Simulation summary

[DFT (LDA)] Na-Bi compound NaBi, (110)-oriented film, about 7 Å thick ({100} on the underlying cubic axes), with Pb for the outermost Na: work function φ = 4.26 eV
[DFT-PBEsol] copper aluminum oxide (CuAl5O8) in Pmna (remark: doubtful): orientationally averaged effective hole mass (harmonic average) = 3.224 m_e
[DFT-PBE] C in Fd-3m, (110) surface, 7.5 Å film, hydrogen-capped: calculated energy gap = 2.16 eV [measured: bulk C (diamond, Fd-3m): band gap = 5.47 eV]
[DFT (LDA)] ordered Hf0.5Zr0.5N in Pm: electronic DOS in a window of about ±0.4 eV centered on the Fermi energy = 0.311 states/eV per atom
[DFT (LDA)] iron nitride (FeN) in I-4m2, Se_N defect, under +2.4% of biaxial strain in the (001) plane, 12.5% Se: electronic DOS in a window of about ±0.4 eV centered on the Fermi energy = 0.810 states/eV per atom, spin polarization near EF = -16.04 %, net spin magnetic moment per cell = 2.176 μ_B, highest spin moment of any atom = 0.554 μ_B
[PBE+D3] cesium lead bromide (CsPbBr3) in I4/mcm, (100) slab, 8.1 Å film: CBM depth below vacuum = 3.32 eV
[DFT-PBE] barium hafnium tantalum oxide (Ba2HfTaO6) in P4/mmm, Cl_O defect (next to 1 Hf and 1 Ta), 1 in 18: electronic DOS in a window of about ±0.4 eV centered on the Fermi energy = 0.204 states/eV per atom
[DFT-r2SCAN] (001)-oriented B1 MgO surface, 4.2 Å film: IP = 5.53 eV [measured: MgO (Fm-3m): ionisation energy = 9.1 eV (UPS)]